Simulation summary

When MoCu (P4/mmm) is calculated with DFT (LDA), the density of states within about 0.2 eV of the Fermi level is 0.664 states/eV per atom and the mean Fermi velocity is 5.875 10⁵ m/s. When Sb substituting for Ge in FeGe2 (I4/mcm) (1 in 16) is calculated with PBEsol+DMFT, the largest lasting moment of a d shell in the paramagnet is 0.982 μB and the largest instantaneous moment of a d shell is 1.924 μB. When Ga-site Si (SiGa) (site 3 of 3) in triclinic ordered In0.625Ga0.375Sb (P1) (1 in every 6 substituted) is calculated with DFT-r2SCAN (remark: doubtful), the substitution energy is 1.39 eV. We ran DFT-PBEsol on a (10-10) film of Pd6Sn2Si (about 12 Å thick (on the ordered crystal's own axes), with Pt for the outermost Pd) and found that its density of states within about 0.2 eV of the Fermi level is 0.295 states/eV per atom. In experiments on ZnCu (Pm-3m), the volume is 12.77 Å³/atom (diffraction). When ZnCu (Fd-3m) is calculated with DFT-PBEsol, the volume is 12.3 Å³/atom. When cubic YPtPdIn(110) surface (F-43m) (film 9.5 angstroms in thickness) is calculated with DFT-r2SCAN, the surface energy is 1.06 J/m2. We ran DFT-HSE06 on the neutral Tl self-interstitial (Tl_i) in tetragonal Cs4TlCl5 (I4) (calculated in a cell of 40 atoms) and found that its largest shift of a host atom is 1.496 Å. When Ru5Co3Ge2Si6 (P4mm) is calculated with AM05 (remark: doubtful: it includes the strain energy of another functional's geometry), the formation energy is -0.56 eV/atom. When Ir-site Te (TeIr) in rhombohedral Sr4IrO6 (R-3c) (1 in every 4 substituted) is calculated with DFT-r2SCAN, the net spin moment of the cell is 1 μB and the largest spin moment on one atom is 0.307 μB. When Ni substituting for Co in MnCo2CSn (P4/mmm) (1 in 12) is calculated with PBEsol+DMFT, the largest lasting moment of a d shell in the paramagnet is 0.900 μB and the largest instantaneous moment of a d shell is 2.117 μB. We ran rVV10 on monoclinic Sc2BiSbTe6 (Pm) and found that its computed band gap is 0.56 eV. We ran BEEF-vdW on hexagonal Na3Ba3AsSb2(10-10) surface (P-62m) (film 14.4 angstroms in thickness) (remark: doubtful: it includes the strain energy of another functional's geometry) and found that its surface energy is 0.59 J/m2. We ran DFT-HSE06 on the (010) surface of WMoIrAg (Pmm2) (15.7 Å film) (remark: doubtful: it includes the strain energy of another functional's geometry) and found that its surface energy is 2.22 J/m2. When UBN (Cmcm) is measured, the volume is 11.75 Å³/atom (diffraction). When orthorhombic UBN (Cmcm) is calculated with PET-MAD-S 1.6 (machine-learned potential), the volume is 11.8 Å³/atom. When Te-site Bi (BiTe) in orthorhombic ordered WSe1.5Te0.5 (Pmm2) (1 in every 4 substituted) is calculated with r2SCAN+rVV10, the substitution energy is 1.63 eV. When Zn substituting for Si (site 3 of 3) in Y2Ir3Si5 (C2/c) (1 in 20) is calculated with DFT-r2SCAN, the lattice constant a is 12.92 Å, the lattice constant b is 9.904 Å, the lattice constant c is 5.763 Å, the mean distance from the doped site to its 5 nearest neighbours is 2.558 Å and the change in volume per atom is 0.094 %.